Task: estimate the DFT (PBEsol) result for ScCdNi4 (space group F-43m) (-2% uniaxial strain along [001]).
Answer: lowest optical phonon frequency at Γ (imaginary shown as negative) 128.2 cm-1

Task: estimate the r2SCAN+D3(BJ) result for TaSnSSe₃ (space group #156).
Answer: ΔEf -0.69 eV per atom

Task: estimate the DFT (PBEsol) result for CsK2TlF4 (space group Cm).
Answer: bulk modulus 24 GPa

Q: What does MS-B86bl give for NbPt (space group Pmma)?
A: The near-Fermi-level density of states (DOS, window half-width ≈ 0.2 eV) is 0.832 states/eV per atom and the mean carrier speed at the Fermi energy is 4.090 10⁵ m/s.

Q: What does DFT (LDA) give for BP (space group Fm-3m)?
A: The average volume per atom is 9.7 Å³ per atom.
As measured, BP (F-43m) has a volume of 11.68 Å³/atom (diffraction).

Task: estimate the optB88-vdW result for NbCo2Pt (space group Fm-3m).
Answer: magnetization M 0.14 μB/atom

Task: estimate the rVV10 result for NbS₂ (space group #166) (at 1.5 GPa) (remark: without LO-TO splitting).
Answer: highest Γ-point phonon frequency 382 cm-1
In the lab, NbS2 (3-layer polytype, R3m) at ambient pressure shows a highest zone-centre phonon of 450 cm⁻¹ (Raman spectroscopy).

Task: estimate the DFT (r2SCAN) result for Sc₂AlF₉ (space group #164).
Answer: average high-frequency dielectric constant 2.045, long-wavelength index of refraction (isotropic average) 1.430 and birefringence (ne − no) 0.001

Task: estimate the N12 result for CdHg₆Se₅Te₂ (space group #160).
Answer: elastic constant C44 12.46 GPa, ν_VRH 0.348, longitudinal sound velocity vl (polycrystalline) 2.878 km s⁻¹, polycrystalline transverse sound velocity 1.389 km s⁻¹ and Debye temperature from elastic wave velocities 147.8 K

Task: estimate the PET-MAD-S 1.6 (machine-learned potential) result for Cd₂Mg₂STe₃ (space group #156).
Answer: ΔEf -0.90 eV per atom

Q: What does DFT (r2SCAN) give for HfVB₄ (space group #47) (1 + 1 superlattice)?
A: The D_calc is 8.479 g/cm3, the nearest-neighbor distance averaged over all atoms is 1.956 Å, the unit cell dimension a is 3.066 Å, the lattice parameter b is 3.293 Å, the cell length c is 5.289 Å and the average bond length from V to its 12 closest atoms is 2.397 Å.

Task: estimate the AK13 result for MgZn₃S₃Se (space group #38).
Answer: average high-frequency dielectric constant 4.547 and long-wavelength index of refraction (isotropic average) 2.132

Task: estimate the hybrid DFT (HSE06) result for Ir₃Pb₂Al (space group #123).
Answer: near-Fermi-level density of states (DOS, window half-width ≈ 0.2 eV) 0.260 states/eV per atom

Q: What does DFT (r2SCAN) give for HfMoSn₂S₈ (space group #12) (+0.75% biaxial strain in the (010) plane)?
A: The unit cell dimension a is 12.71 Å, the lattice parameter b is 7.386 Å, the cell length c is 7.141 Å, the D_calc is 4.553 g/cm3, the nearest-neighbor distance averaged over all atoms is 2.488 Å and the d_min(Sn–first shell) is 2.577 Å.

Q: What does MACE-MPA-0 (machine-learned potential) give for MoAl₄ (space group #166)?
A: The bulk modulus is 100 GPa.

Q: What does HISS give for MgMoCu2 (space group P4/mmm)?
A: The calculated bandgap energy is 0.00 eV.

Task: estimate the MN15-L result for Mg₂CdHgSe₄ (space group #6).
Answer: electron band mass 0.17 m_0

Q: What does optB88-vdW give for Ba₂Ag₂SeTeF₂ (space group #99) (+1.5% biaxial strain in the (100) plane)?
A: The strain energy Es is 2.818 meV per atom and the average in-plane stress (tensile positive) is 1.212 GPa.

Task: estimate the hybrid DFT (HSE06) result for K₂NaZnF₆ (space group #87).
Answer: calculated bandgap energy 0.00 eV

Task: estimate the DFT (PBEsol) result for Hg4Bi7Sb (space group P3m1).
Answer: average volume per atom 30.2 Å³ per atom

Q: What does r2SCAN+D3(BJ)-ATM give for BeMg₂O₃ (space group #44)?
A: The static relative permittivity is 8.2.

Task: estimate the HSE12s result for Pd2GaAl2 (space group C2/m).
Answer: near-Fermi-level density of states (DOS, window half-width ≈ 0.4 eV) 0.211 states/eV per atom

Q: What does DFT (r2SCAN) give for ZnAl₂SeS₃ (space group #8)?
A: The highest zone-center phonon frequency of the computed cell is 465.0 cm-1 and the mixing enthalpy with respect to P4̄2m ZnAl₂Se₄ and P4̄2m ZnAl₂S₄ is 5.048 meV per atom.

Q: What does PET-MAD-S 1.6 (machine-learned potential) give for Li2SnF6 (space group P-31m)?
A: The average volume per atom is 10.6 Å³ per atom.

Task: estimate the PET-MAD-S 1.6 (machine-learned potential) result for SrGeSSe (space group #123) (remark: without LO-TO splitting).
Answer: highest Γ-point phonon frequency 272 cm-1

Q: What does hybrid DFT (HSE06) give for V₂PdN (space group #160)?
A: The average volume per atom is 11.3 Å³ per atom.

Task: estimate the r2SCAN+D3(BJ) result for VF₂Cl₂ (space group #13).
Answer: magnetization M 0.20 μB/atom

Task: estimate the hybrid DFT (HSE06) result for CuAg₃Br₄ (space group #215).
Answer: ΔEf -0.56 eV per atom

Task: estimate the DFT (PBEsol) result for Mg₃P₂ (space group #164).
Answer: elastic constant C13 33.25 GPa, elastic constant C33 104.0 GPa, elastic constant C44 33.30 GPa, ν_VRH 0.297, longitudinal sound velocity vl (polycrystalline) 6.701 km s⁻¹ and polycrystalline transverse sound velocity 3.603 km s⁻¹

Q: What does AM05 give for Y₂NBi (space group #129) (+2% biaxial strain in the (110) plane)?
A: The near-Fermi-level density of states (DOS, window half-width ≈ 0.2 eV) is 0.107 states/eV per atom, the strain energy Es is 9.872 meV per atom and the average in-plane stress (tensile positive) is 3.317 GPa.

Q: What does HSE06+D3(BJ) give for TiZrPtS6 (space group P3m1)?
A: The calculated minimum direct band gap is 0.818 eV, the harmonic mean of the directional hole effective masses is 0.628 m_0, the isotropic shear modulus μ (Hill approximation) is 39.03 GPa, the Hill Young's modulus EH is 94.18 GPa, the elastic constant C11 is 177.7 GPa and the elastic constant C12 is 41.19 GPa.

Task: estimate the PET-OMAD-S+D3(BJ) (machine-learned potential) result for In₅P₄Sb (space group #8) (+3% uniaxial strain along [100], other dimensions held).
Answer: lowest optical phonon frequency at Γ (imaginary shown as negative) 43.75 cm-1